Computed values

magnesium vanadium fluoride (MgVF6) [Cm] by HSE06 => magnetic moment 0.12 μB per atom
FePtF6 [P-31c], spins alternating (0001) planes by r²SCAN => magnetic moment 0.11 μB per atom
FePd3Ni2 [Cmmm] by PBEsol => magnetic moment 0.92 μB per atom
C14H24N2NiO15P4 [C2/c], +2% equibiaxial strain in (001), other strain components zero by LDA => magnetic moment 0.03 μB per atom
iron aluminum silicide (Fe8Al2Si) [C2/m], collinear AFM, moments changing sign from one (010) plane to the next by PBEsol => magnetic moment 0.00 μB per atom
vanadium selenide (VSe2) [P42/mnm] by r²SCAN (remark: doubtful: it relaxed to a cell whose proportions differ from the given one's by over 8%) => magnetic moment 0.35 μB per atom
HfVS2Se2 [P-3m1] by r2SCAN+rVV10 => magnetic moment 0.17 μB per atom
Mn2Fe3Co2 intermetallic [Cm], +5.4% [010]/[001] shear strain by HSE12 => magnetic moment 2.76 μB per atom
Pd5RhCo10 intermetallic [C222] by PBEsol (remark: doubtful) => magnetic moment 1.26 μB per atom
Ni5Cu intermetallic [P-6m2] by HSE06 => magnetic moment 0.72 μB per atom
barium rhodium tungsten oxide (BaRhWO6) [P312] by r²SCAN => magnetic moment 0.11 μB per atom
Cd4MnSe4Te [I-4] by r2SCANh => magnetic moment 0.50 μB per atom
MnCN2 [R-3m] by PBEsol+SOC => magnetic moment 0.00 μB per atom
RhCo2Cu2Al intermetallic [Imm2] by LDA => magnetic moment 0.44 μB per atom
manganese nitride (Mn4N) [Pm-3m] by r2SCAN+SOC => magnetic moment 2.19 μB per atom; vs expt.: saturation moment per atom 0.192 μB (0 K)
iron sulfide (Fe2S3) [P21/m] by LDA => magnetic moment 0.00 μB per atom
titanium vanadium chromium nitride (TiV2CrN4) [Cmmm] by SOGGA (remark: doubtful) => magnetic moment 0.04 μB per atom
uranium silver germanide (UAg2Ge2) [I4/mmm] by r2SCAN+SOC => magnetic moment 0.56 μB per atom
LiRuSi2O6 [R3] by HSE06 => magnetic moment 0.10 μB per atom
ZrV2Te4 [Cm] by LDA => magnetic moment 0.00 μB per atom
FePt3 intermetallic [I4/mmm], -0.75% equibiaxial strain in (001) by HSE12s => magnetic moment 1.25 μB per atom; vs expt.: unstrained Fe0.25Pt0.75 (alloy, Fm-3m): saturation moment per atom 0.94 μB (4.2 K, magnetization)
cobalt nickel zinc oxide (CoNiZnO4) [Imma] by r²SCAN => magnetic moment 0.14 μB per atom
SrCrF6 [R-3m] by PBEsol => magnetic moment 0.25 μB per atom
titanium platinum boride (Ti2Pt6B) [Fm-3m] by LDA => magnetic moment 0.27 μB per atom